{"compound": "Y2C3N6", "space_group": "C2/m", "system": "-3% biaxial strain in the (001) plane", "method": "DFT (r2SCAN)", "remark": "without LO-TO splitting", "highest-frequency Γ mode without LO–TO splitting [cm-1]": 2127}
{"compound": "ThCr2Si2-type Co2SrSi2", "system": "(001) biaxial strain, ε = -0.5%", "method": "hybrid DFT (HSE06)", "remark": "without LO-TO splitting", "highest-frequency Γ mode without LO–TO splitting [cm-1]": 413}
{"compound": "intermetallic Au2AgGa2", "space_group": "P-3m1, #164", "method": "hybrid DFT (HSE06)", "remark": "doubtful: it relaxed to a cell whose proportions differ from the given one's by over 8%; without LO-TO splitting", "highest-frequency Γ mode without LO–TO splitting [cm-1]": 222}
{"compound": "Pb3Se2Te", "space_group": "P-3m1, #164", "method": "DFT (r2SCAN)", "remark": "without LO-TO splitting", "highest-frequency Γ mode without LO–TO splitting [cm-1]": 143}
{"compound": "zinc oxide (ZnO)", "system": "(10-10) biaxial strain, ε = +1.2%", "measured": "unstrained ZnO (P63mc): highest zone-centre phonon = 551.7 cm⁻¹ (single crystal, 10 K, inelastic neutron scattering)", "method": "rigid-ion Morse (force field)", "remark": "without LO-TO splitting", "highest-frequency Γ mode without LO–TO splitting [cm-1]": 650}
{"compound": "D022 Pt3V", "system": "under uniaxial strain of +1.5% in the [110] direction", "method": "hybrid DFT (HSE06)", "remark": "without LO-TO splitting", "highest-frequency Γ mode without LO–TO splitting [cm-1]": 212}
{"compound": "intermetallic PtCuAl2", "space_group": "P-6m2, #187", "method": "MACE-MPA-0 (machine-learned potential)", "remark": "without LO-TO splitting", "highest-frequency Γ mode without LO–TO splitting [cm-1]": 325}
{"compound": "La2SeF2Cl2", "space_group": "R-3m, #166", "system": "under uniaxial strain of -2.4% in the [1-100] direction", "method": "rVV10", "remark": "without LO-TO splitting", "highest-frequency Γ mode without LO–TO splitting [cm-1]": 333}
{"compound": "TaAuCu", "space_group": "P-6m2", "method": "hybrid DFT (HSE06)", "remark": "without LO-TO splitting", "highest-frequency Γ mode without LO–TO splitting [cm-1]": 217}
{"compound": "intermetallic MnSnAl", "space_group": "P4_2/mmc, #131", "method": "DFT-PBEsol", "remark": "without LO-TO splitting", "highest-frequency Γ mode without LO–TO splitting [cm-1]": 326}
{"compound": "cesium vanadium bromide (CsVBr6)", "space_group": "C2/m, #12", "method": "PET-OMat-S (machine-learned potential)", "remark": "without LO-TO splitting", "highest-frequency Γ mode without LO–TO splitting [cm-1]": 231}
{"compound": "Ca2Ag2Al", "space_group": "Immm", "method": "hybrid DFT (HSE06)", "remark": "without LO-TO splitting", "highest-frequency Γ mode without LO–TO splitting [cm-1]": 247}
{"compound": "Cd2SeTe", "space_group": "I-42d", "system": "at 1.5 GPa", "method": "DFT-PBEsol", "remark": "without LO-TO splitting", "highest-frequency Γ mode without LO–TO splitting [cm-1]": 192}
{"compound": "In4N3As", "space_group": "Pm, #6", "system": "in the unit cell of In4N3P", "method": "DFT (r2SCAN)", "remark": "without LO-TO splitting", "highest-frequency Γ mode without LO–TO splitting [cm-1]": 557}
{"compound": "SnZnAg2Se3S", "space_group": "Cm, #8", "method": "DFT-PBEsol", "remark": "without LO-TO splitting", "highest-frequency Γ mode without LO–TO splitting [cm-1]": 303}
{"compound": "Ba2MgSeO6", "space_group": "Fm-3m", "method": "GAM", "remark": "without LO-TO splitting", "highest-frequency Γ mode without LO–TO splitting [cm-1]": 628}
{"compound": "intermetallic WCo3Al2", "space_group": "P4/mmm, #123", "system": "(001) biaxial strain, ε = -1.5%", "method": "DFT-PBEsol", "remark": "without LO-TO splitting", "highest-frequency Γ mode without LO–TO splitting [cm-1]": 393}
{"compound": "HfZrS2Se2", "space_group": "Cm", "method": "PET-MAD-S 1.6+D3(BJ) (machine-learned potential)", "remark": "without LO-TO splitting", "highest-frequency Γ mode without LO–TO splitting [cm-1]": 303}
{"compound": "vanadium silicide (VSi2)", "space_group": "Fddd, #70", "system": "(100) biaxial strain, ε = -0.5%", "method": "DFT-PBEsol", "remark": "without LO-TO splitting", "highest-frequency Γ mode without LO–TO splitting [cm-1]": 486}
{"compound": "Rb4SiCN4", "space_group": "C2/m", "method": "DFT-PBEsol", "remark": "without LO-TO splitting", "highest-frequency Γ mode without LO–TO splitting [cm-1]": 1939}
{"compound": "ordered Zr0.5Ti0.5Se2", "space_group": "P2/m, #10", "system": "(100) biaxial strain, ε = +1.5%", "method": "rVV10", "remark": "without LO-TO splitting", "highest-frequency Γ mode without LO–TO splitting [cm-1]": 256}
{"compound": "CrB-type WB", "system": "under uniaxial strain of +1% in the [001] direction", "method": "optB88-vdW", "remark": "without LO-TO splitting", "highest-frequency Γ mode without LO–TO splitting [cm-1]": 600}
{"compound": "ZnHg3Se2Te2", "space_group": "Amm2, #38", "method": "DFT-PBEsol", "remark": "without LO-TO splitting", "highest-frequency Γ mode without LO–TO splitting [cm-1]": 171}
{"compound": "calcium lead antimonide (Ca2PbSb2)", "space_group": "Immm, #71", "method": "DFT (LDA)", "remark": "without LO-TO splitting", "highest-frequency Γ mode without LO–TO splitting [cm-1]": 196}